Computed values

the RPA on the bulk modulus (on r²SCAN's orbitals) predicts that Pt7InSb2 [I4/mmm] has a B$_{RPA}$ of 189 GPa.
the RPA on the bulk modulus (on r²SCAN's orbitals) predicts that Hf4BN3 [Pm-3m] has a B$_{RPA}$ of 257 GPa.
the RPA on the bulk modulus (on r²SCAN's orbitals) gives Hf2SnC MAX phase [P63/mmc] a B$_{RPA}$ of 153 GPa. In the lab, it shows a bulk modulus of 169 GPa (211 MAX phase, hexagonal, powder, 300 K, high-pressure energy-dispersive XRD in DAC).
the RPA on the bulk modulus (on r²SCAN's orbitals) gives ZnAl2Te4 [I-4] a B$_{RPA}$ of 36 GPa.